Simulation summary

La2 O2 Se1 [Pnma] by DFT-PBE => volume 20.5 Å³ per atom; vs expt.: La2 O2 Se1 (P-3m1): volume = 20.44 Å³/atom (diffraction)
At2 Cl1 I1 [Pm] by r²SCAN+rVV10 => formation energy -0.15 eV per atom
manganese chromium hafnium nitride (Mn2CrHf2N5) [P2_1/m] by r²SCAN+rVV10 => density 9.01 g/cm³, energy above competing phases 52 meV/atom, cohesive energy 6.06 eV/atom
Y6Pd2Al intermetallic [Immm] by DFT-PBE => volume 26.5 Å³ per atom
zirconium chromium silicide (ZrCrSi) [P4/nmm] by DFT-PBE => shear modulus 60 GPa, Young's modulus 155 GPa
V6PtAu intermetallic [Pm-3] by DFT-r2SCAN => bulk modulus 183 GPa
Rb4RaU3O12 [Cm], no spin by r²SCAN+rVV10 => bulk modulus 66 GPa
cesium tin chloride (Cs7Sn2Cl11) [Pmm2] by r²SCAN+rVV10 => density 4.00 g/cm³, energy above competing phases 45 meV/atom, cohesive energy 3.33 eV/atom
lanthanum aluminum hydride (LaAlH6) [R-3m] by DFT-r2SCAN => formation energy -0.43 eV per atom
bismuth indium telluride (BiInTe3) [P3m1] by r²SCAN+rVV10 => magnetic moment 0.00 μB per atom
B1 Na1 O2 [I-42d] by DFT-r2SCAN => density 3.24 g/cm³, energy above competing phases 75 meV/atom, cohesive energy 5.60 eV/atom; vs expt.: B1 Na1 O2 (phase not stated): density = 2.46 g/cm³ (298 K, hexagonal crystals)
As3 Ca2 Mg4 P1 [P3m1] by DFT-HSE06 => computed band gap 1.94 eV
cubic BaFeO3 [Pm-3m] by r²SCAN+rVV10 => volume 12.1 Å³ per atom; vs expt.: BaFeO3 (R3m): volume = 13.08 Å³/atom (293 K, diffraction)
actinium tin nitride (AcSnN) [C2/m] by r²SCAN+rVV10 => density 8.15 g/cm³, energy above competing phases 5 meV/atom, cohesive energy 4.93 eV/atom, states at Fermi level 0.10 per eV per atom
As1 Sb1 Te3 [R3c] by r²SCAN+rVV10 => magnetic moment 0.00 μB per atom
VNi3 intermetallic [P6_3/mmc] by DFT-r2SCAN => largest atomic moment 1.08 μB, magnetisation 0.03 T, size of the spin polarisation at Fermi level 20 %, lead of parallel spins over the best other order -16.2 meV per magnetic atom